Calculated properties

| compound | symmetry | measured | functional | cell volume per atom [Å³/atom] |
|---|---|---|---|---|
| K₃AuO₂ | P4₂/mnm, No. 136 | - | DFT-PBE | 23.5 |
| strontium tellurite | P2₁3, No. 198 | SrTeO3 (C2): volume 17.89 Å³/atom (295 K, diffraction) | DFT-PBE | 18.5 |
| Sc2ZnIn | Fm-3m | - | DFT-r2SCAN | 20.5 |
| CaPm2O4 | Pbam | - | DFT-r2SCAN | 14.8 |
| manganese ditelluride | P3̄m1, No. 164 | MnTe2 (Pa-3): volume 27.89 Å³/atom (diffraction) | DFT-HSE06 | 27.1 |
| LaZnSn₂ | I4/mmm, No. 139 | - | DFT-r2SCAN | 25.8 |
| Ca2Ni2B | C2/c | - | DFT-r2SCAN | 16.9 |
| NaMnP₂O₇ | C2, No. 5 | NaMnP2O7 (P-1): volume 12.18 Å³/atom (diffraction) | r²SCAN+U | 11.1 |